K2AgGaF6 in Fm-3m was studied in DFT (PBEsol), where its bulk modulus equals 56 GPa.
Within DFT (PBE), face-centered cubic Pb is found to have a bulk modulus of 40 GPa. In the lab, it shows a bulk modulus of 43 GPa (298 K, isothermal).
Within DFT (PBEsol), hcp Hf is found to have a bulk modulus of 115 GPa. When it is measured, the bulk modulus is 109 GPa.
PbAl2TiO6 in P4/mmm was studied in DFT (PBE), where its bulk modulus equals 184 GPa.
La3Si2N3O4 in Immm was studied in PET-OMAD-S (machine-learned potential), where its bulk modulus equals 170 GPa.
Ga3NP2 in P3m1 was studied in PET-OMat-S (machine-learned potential), where its bulk modulus equals 87 GPa.
HgZn4Se3Te2 in R3m was studied in Stillinger-Weber (force field), where its bulk modulus equals 68 GPa.
Cd2ZnN2 in I4/mmm was studied in MACE-MPA-0 (machine-learned potential), where its bulk modulus equals 104 GPa.